Calculated properties

HSE06 run on In2GaP3 (P-4m2, #115) finished: calculated band gap = 1.59 eV
HISS run on Co5Al4Pb (P4/mmm, #123) finished: calculated band gap = 0.00 eV
PBEsol+DMFT run on D88 Mn5Ge3, +2.4% biaxial strain parallel to (0001), zero out-of-plane strain finished: calculated band gap = 0.00 eV [experiment: unstrained Mn5Ge3 (P63/mcm): band gap = 0 eV (metallic, no gap)]
PBEsol run on AlGaMgO4 (R3m) finished: calculated band gap = 2.93 eV
HSEsol run on C5Cl3MnO5Sn (P21/c), +2% biaxial strain in the (001) plane finished: calculated band gap = 4.63 eV
WC run on body-centered cubic Au finished: calculated band gap = 0.00 eV [experiment: Au (Fm-3m): band gap = 0 eV (a metal, no gap)]
HSE06 run on BeZnSi2P4 (Aem2) finished: calculated band gap = 0.67 eV
HSE06 run on MgCd2SnO4 (Imm2, #44), under an applied pressure of 20 GPa finished: calculated band gap = 0.00 eV
HSE06 run on AgLi2IrH6 (P-3m1, #164), ε_biax = -1% in the (0001) plane finished: calculated band gap = 3.02 eV
MS0 run on WNi2Ga (P4/mmm, #123) finished: calculated band gap = 0.00 eV
PBEsol run on NbWCN (P3m1, #156), under an applied pressure of 12 GPa finished: calculated band gap = 0.00 eV
GLLB-SC run on KAuCl4 (P2_1/c, #14), uniaxial strain ∥ [010]: +0.8% finished: calculated band gap = 2.70 eV
r2SCAN run on Cd2Mg4S5Se (P3m1, #156), [11-20]–[0001] shear strain: +4.5% finished: calculated band gap = 1.78 eV
PBEsol+D3(BJ) run on InS (Pnnm, #58), +1.5% [001] uniaxial strain, lateral dimensions fixed (remark: doubtful: a control may not isolate what it is meant to, or may not be quite as described) finished: calculated band gap = 1.69 eV [experiment: unstrained InS (orthorhombic, Pnnm): band gap = 2.11 eV (single crystal, 10 K, optical absorption)]
LDA run on Hf4Al3 (P6/mmm, #191), ε_biax = +4.5% in the (0001) plane finished: calculated band gap = 0.00 eV
HSE06 run on BaCu2O2 (I4_1/amd, #141) finished: calculated band gap = 2.68 eV